Calculations on cubic Mg$_{2}$Si with PBE yield an average volume per atom of 21.5 Å³/atom. As measured, it has a volume of 21.22 Å³/atom (diffraction).

With PBEsol, we obtain for Heusler LuPd$_{2}$Sn an average DOS within approximately ±0.2 eV of the Fermi level of 0.438 states/eV per atom, an average electron speed at the Fermi level of 5.716 10⁵ m/s, a VRH shear modulus G of 31.91 GPa, an E$_{Hill}$ of 88.65 GPa, a c$_{11}$ of 155.6 GPa and a c$_{12}$ of 121.8 GPa.

With PBEsol, we obtain for CaZnSbF (P4/nmm, #129) a K$_{0}$ of 56 GPa.

Calculations on ScAuGe (P6$_{3}$mc, #186) with r2SCAN yield an average volume per atom of 18.7 Å³/atom. In the lab, it shows a volume of 18.34 Å³/atom (diffraction).

Calculations on Ti$_{2}$Mo$_{3}$ (R$\bar{3}$m, #166) with PBEsol yield a phonon contribution to the basal-plane electrical resistivity at 300 K of 29.76 uOhm cm, a c-axis resistivity due to electron-phonon scattering at 300 K of 23.20 uOhm cm, an electron-phonon coupling constant λ of 0.566 and an electron MFP at 300 K of 4.984 nm.

With PBEsol, we obtain for rock-salt SrO a VRH shear modulus G of 59.92 GPa, an E$_{Hill}$ of 148.2 GPa, a c$_{11}$ of 185.4 GPa, a c$_{12}$ of 48.13 GPa, a c$_{44}$ of 54.72 GPa and a frequency of the highest optical mode at Γ in the computed cell of 308.7 cm^-1. Measurements on it find a shear modulus of 58.7 GPa (300 K, Hill average of single-crystal elastic constants), a Young's modulus of 143 GPa (cubic, polycrystal, 293 K), a C11 of 173 GPa, a C12 of 43.5 GPa (cubic, single crystal, 300 K) and a C44 of 56 GPa (NaCl type, single crystal, 298 K, adiabatic).

With PBEsol, we obtain for AlB2-type YB$_{2}$ (P6/mmm, #191) an average volume per atom of 11.8 Å³/atom. In experiments on it, the volume is 11.98 Å³/atom (diffraction).

Calculations on B2 AuZn with revTPSS yield an average DOS within approximately ±0.2 eV of the Fermi level of 0.230 states/eV per atom.

Calculations on Cu3Au-type Pt$_{3}$In with SCAN yield a formation enthalpy of -0.43 eV per atom.

Calculations on half-Heusler ScNiSb ((111) in-plane biaxial strain of +0.5%) with PBEsol yield a minimum optical phonon frequency ω$_{min}$ at the Γ point (imaginary modes negative) of 201.0 cm^-1, a direction-averaged lattice contribution to the thermal conductivity at 300 K of 14.38 W m-1 K-1, a basal-plane (⊥ c) lattice thermal conductivity at T = 300 K of 14.23 W m-1 K-1, a c-axis lattice thermal conductivity at 300 K of 14.69 W m-1 K-1 and an isotropic average of the lattice thermal conductivity tensor at 300 K in the absence of isotopic disorder of 14.82 W m-1 K-1. Experiment gives unstrained ScNiSb (F-43m) a thermal conductivity of 8.1 W/(m K) (295 K, measured total).

Calculations on alpha-AlH$_{3}$ ((10$\bar{1}$0) in-plane biaxial strain of +2%) with PBEsol yield a VRH shear modulus G of 46.52 GPa, an E$_{Hill}$ of 95.56 GPa, a strain energy of 1.334 meV per atom, an average in-plane stress (σ$_{xx}$ + σ$_{yy}$)/2 (tensile > 0) of 2.362 GPa and a polycrystalline Poisson's ratio ν (Hill average) of 0.027.

Calculations on GaAlN$_{2}$ (P4/mmm, #123) (-3% axial strain in the [001] direction) with LDA (remark: without LO-TO splitting) yield a maximum zone-center phonon frequency (no LO-TO splitting) of 758 cm^-1.

With PBEsol, we obtain for NaPb3 (Pm-3m) a K$_{0}$ of 39 GPa.

With PET-MAD-S 1.6 (machine-learned potential), we obtain for WRuGe2 (Fm-3m) (remark: without LO-TO splitting) a maximum zone-center phonon frequency (no LO-TO splitting) of 208 cm^-1.

Calculations on B3 AlP ((001) in-plane biaxial strain of +1.5%) with TPSS yield a harmonic average of the effective mass of holes over crystal directions of 0.355 m0, a strain energy of 3.556 meV per atom and an average in-plane stress (σ$_{xx}$ + σ$_{yy}$)/2 (tensile > 0) of 1.877 GPa.

With r2SCAN, we obtain for TaTiMo (P3m1, #156) a basal-plane ρλ of 10.65 10⁻¹⁶ Ω m², a c-axis resistivity–mean free path product of 6.281 10⁻¹⁶ Ω m², a polycrystalline Poisson's ratio ν (Hill average) of 0.344, a longitudinal wave speed c$_{L}$ in a polycrystal of 5.063 km s⁻¹, a polycrystalline transverse sound velocity of 2.466 km s⁻¹ and a Debye temperature from elastic constants of 322.6 K.